First-principles data

compound, space group, method, remark, result, experiment
D024 HfPd3, -, PBE, -, lattice constant a 5.665 Å; lattice constant c 9.290 Å, "a = 5.595, c = 9.192 Å (diffraction)"
Cd12Ge17B8O58, P-4, rVV10, -, calculated band gap 1.58 eV, Cd12Ge17B8O58 (phase not stated): band gap 4.27 eV (powder)
orthorhombic caesium lead bromide, Pnma, PBE0, "of the electrons alone, at long wavelengths", refractive index 1.95; birefringence 0.0246, -
BaCoF4, Cmc2_1, RPBE, -, formation energy -2.74 eV/atom, -